Simulation summary

PBE+D3(BJ) gives a (001)-oriented Cu2As surface [P4/nmm] (thickness t = 11.9 Å) a work function of 4.67 eV.
revPBE gives the (100) surface of Ni2Ag3 [C2/m] (7.6 Å film) a magnetic moment of 0.06 μB/atom.
DFT (PBE) predicts that wurtzite germanium carbide [P63mc] has a volume of 12.2 Å³/atom.
r²SCAN+D3(BJ) predicts that vanadium incorporated on the zirconium sublattice in ZrSnS4 [P-3m1] (site fraction 1/4) has a substitution energy of 3.08 eV.
Experiment gives InAs (wurtzite, P63mc) a band gap of 0.48 eV (nanostructure, 10 K, polarized photocurrent spectroscopy). hybrid DFT (HSE06) gives wurtzite indium monoarsenide a theoretical band gap of 0.50 eV.
optB88-vdW gives Co5Os [R32] (remark: doubtful: it includes the strain energy of another functional's geometry) an energy of mixing from Os and Co in the P63/mmc structure of 63.37 meV/atom.
DFT (PBE) predicts that a (100)-oriented ThCr2Si2-type YIr2Si2 surface (thickness t = 8.0 Å) (remark: doubtful: it includes the strain energy of another functional's geometry) has a surface energy of 2.05 J/m2.
DFT (r2SCAN) gives K4Na4AsPCl2 [Pm] (remark: doubtful: it includes the strain energy of another functional's geometry) a formation energy of -0.97 eV/atom.
DFT (r2SCAN) gives As substituting for Se in antifluorite Li2Se [Fm-3m] (1 in 16) a lattice constant a of 5.980 Å and a change in volume per atom of 0.509 %.
GFN1-xTB (tight binding) predicts that a neutral selenium-site vacancy (site 2 of 2) in Pt3S2Se4 [P-3m1] (36-atom host supercell) has a density of states within about 0.4 eV of the Fermi level of 0.349 states/eV per atom.
DFT (PBE) predicts that a neutral tin-site vacancy (next to 3 Ge and 1 Si) in Sn3Ge3Si4 [Cm] (30-atom host supercell, chemical potentials taken from the elemental phases) (remark: doubtful: it includes the strain energy of another functional's geometry) has a formation energy of 1.01 eV.
DFT (PBEsol) predicts that a (11-20)-oriented ZrTiN2 surface [R-3m] (thickness t = 7.8 Å) has a surface energy of 2.89 J/m2.